| crystal | space group | case | lab value | theory | result |
|---|---|---|---|---|---|
| Zr3GeO8 | P2/m, #10 | - | - | SCAN | average electron effective mass 0.60 m0 |
| rosiaite-type SrSb2O6 | - | -1.2% biaxial strain in the (0001) plane | unstrained SrSb2O6 (P-31m): volume 14.35 Å³/atom (294 K, diffraction) | RPBE | V/N 15.6 Å³ per atom |
| Pb3Sb | Pm, #6 | - | - | PBEsol | density 10.47 g/cm³; average nearest-neighbour interatomic distance 3.270 Å; cell length a 3.299 Å; b lattice parameter 5.722 Å; lattice parameter c 6.246 Å; lattice parameter β (conventional cell) 90.61 deg |
| YScGe | I4/mmm, #139 | - | - | LDA | V/N 21.7 Å³ per atom |